cubic BaCl2 | HSE06@PBE | calculated E_gap: 6.9 eV
ordered Mg0.5Zn0.5O (R3m) | r2SCAN+rVV10 | calculated E_gap: 2.1 eV; vs measured: Mg0.5Zn0.5O (alloy): band gap = 4.5 eV (film, metastable solid solution)
NiTe (nickel telluride) (P63/mmc), keeping the PdTe lattice | r2SCAN+rVV10 | calculated E_gap: 0.0 eV
PtS (platinum sulfide) (P42/mmc), under 6 GPa pressure | DFT-PBEsol | calculated E_gap: 0.6 eV; vs measured: PtS (P42/mmc) at ambient pressure: band gap = 0.64 eV (thermal gap)
calcite-type MgCO3, (10-10) in-plane biaxial strain of +1.6% | HSE06@PBE | calculated E_gap: 7.1 eV
Cu (Fm-3m), at 4 GPa | DFT-PBE | calculated E_gap: 0.0 eV; vs measured: Cu (Fm-3m) at ambient pressure: band gap = 0 eV (a metal, no gap)
delafossite CuAlO2 (R-3m), -1% biaxial strain in the (0001) plane | DFT (LDA) | calculated E_gap: 2.0 eV
B1 BaSe | GW (G0W0 from PBE) | calculated E_gap: 3.1 eV; vs measured: band gap = 3.58 eV
AlN (aluminum nitride) (F-43m) | DFT (LDA) | calculated E_gap: 3.2 eV; vs measured: band gap = 5.34 eV (zinc blende, indirect)
ZrW3N4 (Pm-3m) | DFT-PBE | calculated E_gap: 0.0 eV
GaP (gallium phosphide) | GW (G0W0 from PBE) | calculated E_gap: 2.1 eV; vs measured: band gap = 2.26 eV (zinc blende, indirect)
zinc-blende ZnSe (F-43m), +1.6% biaxial strain in the (001) plane | DFT-PBE | calculated E_gap: 1.0 eV; vs measured: unstrained ZnSe (F-43m): band gap = 2.8 eV (0 K)
Rb2PbCl6 (rubidium lead chloride) (Fm-3m) | DFT (LDA) | calculated E_gap: 0.4 eV
scheelite-type CaSeO4, keeping the CaMoO4 lattice | HSE06@PBE | calculated E_gap: 5.4 eV
NiAs-type ScTe | DFT-PBE | calculated E_gap: 0.0 eV
ordered Cs0.25K0.75H (Pm-3m) | HSE06@PBE | calculated E_gap: 3.5 eV
ordered CuI0.75Br0.25 (P-43m) | DFT-HSE06 | calculated E_gap: 2.5 eV
Ba2PCl (R-3m) | HSE06@PBE | calculated E_gap: 1.8 eV
ordered In0.5Al0.5N (R3m) | HSE06@PBE | calculated E_gap: 1.9 eV; vs measured: In0.5Al0.5N (alloy, wurtzite, P63mc): optical gap = 2.56 eV (film, sputtered on sapphire, degenerate n-type 10^20-10^21 cm-3, Burstein-Moss shifted)
ordered Ga0.5Al0.5N (P4/mmm), uniaxial [110] strain of -0.75% | PBE0@PBE | calculated E_gap: 3.1 eV
L12 AuCu3 (Pm-3m) | DFT (LDA) | calculated E_gap: 0.0 eV; vs measured: band gap = 0 eV (a metal, no gap)
LiBeAs (lithium beryllium arsenide) (P4/nmm) | DFT-PBEsol | calculated E_gap: 0.9 eV
ordered Cd0.5Zn0.5Te (P-4m2) | DFT-r2SCAN | calculated E_gap: 1.4 eV
B1 BaO, under 3 GPa pressure | DFT (LDA) | calculated E_gap: 1.6 eV; vs measured: BaO (NaCl structure, Fm-3m) at ambient pressure: band gap = 3.98 eV (2 K, direct, at X)
MoPt (Pmma), +0.75% biaxial strain in the (010) plane | DFT-PBEsol | calculated E_gap: 0.0 eV
CdTe (Cmc21) | HSE06@PBE | calculated E_gap: 1.5 eV; vs measured: CdTe (F-43m): band gap = 1.44 eV
ZnSiN2 (P3m1), under 3 GPa pressure | GW (G0W0 from PBE) | calculated E_gap: 2.1 eV
B3 BeTe | DFT-r2SCAN | calculated E_gap: 2.4 eV; vs measured: band gap = 2.7 eV (zincblende)
Ta2NbN3 (R32), +3.6% biaxial strain in the (0001) plane | AM05 | calculated E_gap: 0.0 eV
rock-salt PbSe (Fm-3m), +3.6% uniaxial strain along [001] | DFT-HSE06 | calculated E_gap: 0.8 eV; vs measured: unstrained PbSe (halite, Fm-3m): band gap = 0.27 eV
B2NP (P-4m2), uniaxial [001] strain of +4.5% | B3LYP | calculated E_gap: 2.3 eV
zircon-type LuPO4 (I41/amd) | DFT-HSE06 | calculated E_gap: 8.0 eV; vs measured: band gap = 8.27 eV (approximate)